Simulation summary

Formula & Space group & Method & Result & experiment \\
\hline
trirutile-type NiO6Sb2 & - & HSE06 hybrid DFT & calculated band gap 2.97 eV & NiO6Sb2 (tetragonal trirutile, P42/mnm): band gap = 3.2 eV (powder, nanostructure, UV-vis absorption) \\
O7TaTiV & No. 198 & HSE06 hybrid DFT & calculated band gap 4.17 eV & - \\
Ga23Si2As12P11 & P3m1 & DD-RSH-CAM with spin-orbit coupling & calculated band gap 0.75 eV & - \\
N4SrZr3 & No. 12 & r2SCAN meta-GGA & compression modulus 192 GPa & - \\